| Compound | Space group | System | Theory | Remark | Result | measured |
|---|---|---|---|---|---|---|
| ZnCdCl₄ | - | two-dimensional (2D) nanosheet, ε_biax = +1% in plane | DFT (PBE) | without LO-TO splitting | highest zone-center phonon 239 cm-1 | - |
| CrVCl₆ | - | two-dimensional (2D) nanosheet, uniaxially strained in-plane by +1%, normal to a shortest lattice vector, remaining dimensions unchanged | DFT (PBE) | - | largest spin moment on one atom 3.022 μB | - |
| MgSnCSe | R3m | - | MACE-MPA-0 (machine-learned potential) | without LO-TO splitting | highest zone-center phonon 584 cm-1 | - |
| Ga₂YScN₄ | No. 160 | - | DFT (PBE) | - | hole mass (harmonic mean over directions) 0.482 m_e | - |
| CdZn4S5 | I-4m2 | - | AM05 | - | calculated band gap 1.60 eV | CdZn4S5 (alloy, F-43m): band gap = 3.25 eV (film, 190 nm, optical absorption) |
| CoAuTe4 | P21/c | - | PET-OMat-S (machine-learned potential) | - | volume 24.4 Å³/atom | - |
| cotunnite (lead chloride) | - | under biaxial strain of +3% in the (001) plane | DFT (r2SCAN) | - | energy relative to the unstrained cell 6.700 meV/atom; mean in-plane stress, positive in tension 1.378 GPa | - |
| TaNbP2 | Imm2 | Imm2 order with 17% unlike pairs | DFT (r2SCAN) | - | volume 15.8 Å³/atom | - |
| HfAl₂SrO₆ | No. 44 | using the BaAl₂HfO₆ cell parameters | DFT (PBE) | - | electron effective mass 1.13 m_e | - |
| HfSi2CGe2 | Cm | - | DFT (r2SCAN) | - | density 6.095 g/cm³; mean distance to the nearest neighbour 2.102 Å; lattice constant a 13.20 Å; lattice constant b 3.094 Å; lattice constant c 5.799 Å; β of the conventional cell 115.6 ° | - |
| HfSiC2 | P63mc | - | r²SCAN+rVV10 | - | volume 13.0 Å³/atom | - |
| VTiZr₂Si₄ | No. 47 | - | DFT (PBE) | - | longest distance from Ti to its first shell of neighbours 2.933 Å | - |
| gold(III) selenide | No. 43 | - | DFT (PBE) | - | bulk modulus 35 GPa | - |
| InCuNiCo | No. 216 | using the CoNiCuAl cell parameters | DFT (PBEsol) | - | mean Fermi velocity 2.755 10⁵ m/s; largest spin moment on one atom 0.000 μB | - |
| Al₃Ga₅Se₈ | No. 156 | under biaxial strain of +2% in the (0001) plane | r²SCAN+rVV10 | - | calculated band gap 1.18 eV | - |
| tetrataenite (FeNi) | - | +1.5% uniaxial strain parallel to [001] | DFT (PBE) | - | density of states within about 0.2 eV of the Fermi level 0.639 states/eV per atom; mean Fermi velocity 4.646 10⁵ m/s; spin polarisation near the Fermi level -44.47 %; largest spin moment on one atom 2.662 μB; energy relative to the unstrained cell 1.585 meV/atom; uniaxial stress, positive in tension 2.953 GPa | unstrained Fe0.5Ni0.5 (alloy, Fm-3m): ordered moment = 2.54 μB (single crystal, for Fe, 300 K, disordered, neutron scattering) |
| MoW₂S₆ | - | two-dimensional (2D) nanosheet, ε_biax = +1% in plane | rVV10 | - | ionization potential 5.93 eV | - |
| BiSb₃Se₃Te₃ | - | two-dimensional (2D) nanosheet, uniaxially strained in-plane by +3%, normal to a shortest lattice vector, remaining dimensions unchanged | HSE06@PBE | - | calculated smallest direct gap 1.343 eV | - |
| Hg₅Se₂Te₃ | No. 160 | - | DFT (PBE) | - | calculated band gap 0.00 eV | - |
| 1T-TiTe2 | P-3m1 | at 1 GPa | optB88-vdW | - | volume 27.4 Å³/atom | TiTe2 (P-3m1) at ambient pressure: volume = 26.76 Å³/atom (diffraction) |
| GeSi₃ | No. 187 | under biaxial strain of +1.5% in the (11-20) plane | Tersoff (force field) | - | energy relative to the unstrained cell 5.318 meV/atom; mean in-plane stress, positive in tension 2.695 GPa | - |
| nickel selenide | No. 186 | - | hybrid DFT (HSE06) | - | calculated band gap 0.00 eV | - |
| SnTi₂CN₂ | No. 156 | - | MACE-MPA-0 (machine-learned potential) | - | elastic constant C44 47.96 GPa | - |
| NiPd₂PtSi₄ | No. 6 | - | DFT (PBEsol) | - | lattice constant a 5.432 Å; lattice constant b 3.476 Å; lattice constant c 5.927 Å; density 8.590 g/cm³; mean distance to the nearest neighbour 2.374 Å; β of the conventional cell 90.18 ° | - |